Computed values

rhombohedral Sc2LaAlO6 in R3
functional: r²SCAN
D_calc: 5.063 g cm⁻³
average nearest-neighbour interatomic distance: 2.000 Å
lattice parameter a: 5.444 Å
c: 13.49 Å
La-site bond length averaged over the 6 nearest neighbours: 2.557 Å

tetragonal Ba2ScTaO6 in P4/mmm, -3.6% isotropic strain within the (001) plane
functional: r²SCAN
remark: doubtful
direction-averaged hole mass mh (harmonic mean): 1.587 m₀

rhombohedral In5Al2N5Sb2 in R3m
functional: TPSS
calculated band gap Eg: 0.00 eV

orthorhombic TiTaMo in Imma, shear strain of +3.6% between the [100] and [001] directions
functional: PET-OMat-S (machine-learned potential)
elastic strain energy: 3.822 meV atom⁻¹
shear stress: 2.042 GPa

hexagonal Al2SeS in P-6m2
functional: PBE+D3(BJ)
lowest q = 0 optical phonon frequency ν_opt (minus sign if imaginary): 24.59 1/cm
relative permittivity εr (electronic contribution, averaged over directions): 6.415

monoclinic NaCrTeS4 in P2/m, uniaxially strained by -3% along [010]
functional: GGA-PBE
highest spin magnetic moment among all atomic sites: 2.837 Bohr magnetons
elastic strain energy: 6.351 meV atom⁻¹
uniaxial normal stress (compression negative): -2.813 GPa

trigonal ZrTe2O8 in P-3m1
functional: GGA-PBE
conduction-band effective mass: 0.59 m₀

rhombohedral scandium chloride (ScCl3) in R-3, +1.5% isotropic strain within the (0001) plane
functional: r²SCAN+rVV10
remark: doubtful
conduction-band effective mass: 4.57 m₀

tetragonal ZrTiSe4 in P-4m2
functional: PET-OMat-S (machine-learned potential)
cell volume per atom: 23.2 Å3/atom
experiment: ZrTiSe4 (P2/m): volume = 23.13 Å³/atom (diffraction)

marcasite-type iron diphosphide in Pnnm
functional: GW (G0W0 from PBE)
calculated band gap Eg: 0.55 eV
experiment: band gap = 0.37 eV

V4Hf2C5 in R-3m
functional: AM05
remark: doubtful: it includes the strain energy of another functional's geometry
E_form: -0.57 eV per atom

WAl2 in Fm-3m, on the lattice of TaAl2
functional: PET-OMat-S (machine-learned potential)
remark: without LO-TO splitting
highest phonon wavenumber at q = 0 (without LO–TO splitting): 229 1/cm

Al5YN6 in P4/mmm
functional: PET-OMAD-S (machine-learned potential)
cell volume per atom: 9.6 Å3/atom

Mg2V3FeO8 in C2/m
functional: r²SCAN
total magnetic moment per atom: 0.21 μ_B/atom

tetragonal Tc2Al in I4/mmm, uniaxially strained by -0.75% along [001]
functional: GGA-PBE
DOS within ~0.2 eV of EF: 0.544 states/eV per atom
average Fermi velocity: 4.354 10⁵ m/s

rhombohedral In2GaAlS6 in R3, 50% unlike-species pairs, R3 ordering
functional: GGA-PBEsol
D_calc: 4.375 g cm⁻³
average nearest-neighbour interatomic distance: 2.447 Å
lattice parameter a: 6.324 Å
c: 34.11 Å

tetragonal HfZr3O8 in P-42m, -2% isotropic strain within the (110) plane
functional: GGA-PBEsol
elastic strain energy: 8.848 meV atom⁻¹
mean in-plane normal stress in the tension-positive convention: -5.926 GPa

hexagonal Hf4Al3 in P6/mmm
functional: GGA-PBE
remark: doubtful: it includes the strain energy of another functional's geometry
E_form: -0.38 eV per atom

orthorhombic NaLiO8Cl2 in Amm2, +1.2% isotropic strain within the (100) plane
functional: GGA-PBE
longest Li–X distance (X = first-shell neighbor): 2.410 Å
out-of-plane strain ε⊥ for the (100) orientation: -0.503 %

Hf3Ti5N8 in Pmmm
functional: PET-OMAD-S (machine-learned potential)
bulk modulus: 260 GPa

tungsten disulfide (WS2), two-dimensional (2D) nanosheet, isotropic in-plane strain of +2%
functional: GGA-PBE
EA: 4.22 eV

Ba4AgV3O12 in Im-3m
functional: PBE+U
E_form: -2.60 eV per atom

TiSn2S6 in P-3m1, +1.6% biaxial strain in the (0001) plane, other dimensions held
functional: PBE+D3(BJ)
average nearest-neighbour interatomic distance: 2.542 Å
minimum first-shell distance around Sn: 2.574 Å
longest Sn–X distance (X = first-shell neighbor): 2.575 Å

Ge8S2Se5Te in Pm, -1% uniaxial strain along [100]
functional: LDA
direction-averaged hole mass mh (harmonic mean): 0.434 m₀